PtTi2 [I4/mmm] by r2SCAN -> Debye temperature ΘD from the average sound velocity 370.2 K
Al3LiAs2Se2 [P-4m2] by PBEsol -> bulk modulus B0 52 GPa
MgCd2ZnO4 [P3m1] by PET-MAD-S 1.6 (machine-learned potential) -> GH 25.49 GPa, Young's modulus E in the Hill approximation 71.20 GPa, elastic modulus C11 144.6 GPa, elastic modulus C12 89.49 GPa, elastic modulus C13 96.47 GPa, elastic modulus C33 192.7 GPa
SnCl3 [C2/m] by SOGGA11-X -> theoretical E_gap 5.56 eV
NbZr2C2N [P-3m1] by PBEsol+DMFT -> maximum long-time d-shell magnetic moment in the paramagnetic phase 0.041 μB, largest unscreened (instantaneous) d-shell local moment 1.659 μB, quasiparticle mass renormalisation 1.027
CuLi2RbS2 [I4/mmm] by HSE06 -> heat of formation -1.11 eV per atom
HfNi5 [Cmmm] by MACE-MPA-0 (machine-learned potential) -> volume per atom 12.3 Å³/atom
CuMoZrHf [F-43m] by PBEsol (remark: without LO-TO splitting) -> highest optical phonon frequency at Γ 198 cm^-1
Cu2In2AuSb [R-3m] by PET-OMAD-S (machine-learned potential) -> lowest q = 0 optical phonon frequency ν_opt (minus sign if imaginary) 59.27 cm^-1
SrAuSb [P-6m2] by HSE06 -> volume per atom 28.7 Å³/atom; vs observed: SrAuSb (P63/mmc): volume = 27.40 Å³/atom (diffraction)
Au2LaSrP2 [P-3m1] by vdW-DF-cx -> lowest q = 0 optical phonon frequency ν_opt (minus sign if imaginary) 70.63 cm^-1
PbSiGe2 [C2/m] by HSE06 -> theoretical E_gap 0.00 eV